Computed values

When SiC (3-layer polytype, F-43m) is measured, the highest zone-centre phonon is 795 cm⁻¹ (Raman). We ran LDA on SiC [Pmma] (remark: without LO-TO splitting) and found that its highest phonon wavenumber at q = 0 (without LO–TO splitting) is 1015 cm⁻¹.
When PbCa3F8 [P4/mmm] (shear strain of +5.4% between the [110] and [001] directions) is calculated with r²SCAN, the orientationally averaged effective hole mass (harmonic average) is 3.120 m₀, the strain-induced change in total energy is 4.074 meV/atom and the shearing stress (τ) is 1.689 GPa.
We ran PET-OMat-S+D3(BJ) (machine-learned potential) on ZnHgSTe [Pmm2] (+1.6% (001) biaxial strain) and found that its volume per atom is 27 Å3/atom.
When NbB2 (AlB2 type, P6/mmm) at ambient pressure is measured, the band gap is 0 eV (a metal, no gap). We ran PBEsol on NbB2 [P63/mmc] (at 8 GPa) and found that its calculated band gap is 0.0 eV.
We ran LDA on CoGe [Pm-3m] (lattice parameters set to RuGe values) (remark: doubtful) and found that its mean density of states in a window of roughly ±0.2 eV centred on E_F is 0.788 states/eV per atom and its spin polarization around the Fermi energy is -35.82 %.
When Re4Y2SiGeC2 [Amm2] (+2.4% (001) biaxial strain) is calculated with SevenNet-0 (machine-learned potential), the volume per atom is 16 Å3/atom.
Measurements on AuMg (Pm-3m) find a volume of 17.31 Å³/atom (diffraction). We ran PBE on B2 AuMg [Pm-3m] and found that its volume per atom is 18 Å3/atom.
We ran PBEsol on Ru3RhCo2Al6 [Cm] (-1.2% biaxial strain in the (001) plane) and found that its longest Co bond length in the first coordination shell is 2.534 Å and its out-of-plane strain ε_⊥ for the (001) orientation is 0.788 %.
Experiment gives unstrained Bi4Te3 (R-3m) a volume of 34.22 Å³/atom (diffraction). When pilsenite (Bi4Te3) (-1.5% (0001) biaxial strain) is calculated with SevenNet-0+D3(BJ) (machine-learned potential), the volume per atom is 34 Å3/atom.
We ran PBE on SnInSc6C2 [Fm-3m] (+2% [110] uniaxial strain, lateral dimensions fixed) and found that its mean nearest-neighbor separation is 2.465 Å, its minimum first-shell distance around Sc is 2.268 Å and its longest Sc bond length in the first coordination shell is 2.291 Å.
We ran PBEsol on HfZrPb2O6 [Fm-3m] (lattice parameters set to Pb2ZrTiO6 values) and found that its mean nearest-neighbor separation is 2.176 Å and its avg. NN distance at the Hf site (6 neighbors) is 2.005 Å.
When Ga3AlAs4 [Amm2] (at 8 GPa) is calculated with r²SCAN (remark: without LO-TO splitting), the highest phonon wavenumber at q = 0 (without LO–TO splitting) is 408 cm⁻¹.
When SnZnN2 [P-6m2] (uniaxial [1-100] strain of +2%) is calculated with PBEsol, the strain-induced change in total energy is 2.103 meV/atom and the applied uniaxial stress (σ > 0 for tension) is 2.647 GPa.
We ran rVV10 on MnCl2 [C2/m] (-1.2% (001) biaxial strain) and found that its magnetic moment is 0.0 μB per atom.
When TaBiCs4Cl12 [R-3m] is calculated with r²SCAN+D3(BJ)-ATM, the volume per atom is 32 Å3/atom.
We ran SevenNet-0 (machine-learned potential) on InKF4 [I4/mcm] (remark: doubtful) and found that its single-crystal elastic constant C44 is 8.81 GPa and its Poisson's ratio (Hill) is 0.351.
In the lab, Na2O (Fm-3m) at ambient pressure shows a volume of 14.25 Å³/atom (diffraction). When Na2O [Pn-3m] (at 2 GPa) is calculated with r²SCAN, the volume per atom is 20 Å3/atom.
When alpha-NaS [P-62m] (-3% uniaxial strain along [1-100], other dimensions held) is calculated with PBE+D4, the orientationally averaged effective hole mass (harmonic average) is 1.034 m₀.
Measurements on HfSiO4 (zircon type (hafnon), I41/amd) at ambient pressure find a density of 6.95 g/cm³ (synthetic). We ran PBEsol on HfSiO4 [C2] (P = 4 GPa) and found that its unit-cell parameter a is 5.571 Å, its unit-cell edge length b is 9.271 Å, its c-axis lattice parameter is 6.441 Å, its ρ is 5.421 g/cm³, its mean nearest-neighbor separation is 1.705 Å and its avg. NN distance at the Hf site (4 neighbors) is 2.005 Å.
We ran PBE on TaNb2HfC3 [R3m] (on the lattice of TaNb2VC3) and found that its mean nearest-neighbor separation is 2.174 Å and its avg. NN distance at the Hf site (3 neighbors) is 2.213 Å.
When Fe3Mn [C2/m] is calculated with LDA, the shortest Fe–X distance (X any atom) is 2.391 Å.
When Al2YLaO6 [P4/mmm] is calculated with r²SCAN, the volume per atom is 10 Å3/atom.
When a sheet of CuO is calculated with WC, the work function is 5.3 eV.
We ran PET-OMat-S (machine-learned potential) on ZnMn [Pm-3m] (+1% (110) biaxial strain) and found that its strain-induced change in total energy is 1.639 meV/atom and its mean in-plane stress σ_∥ (positive = tensile) is 1.879 GPa.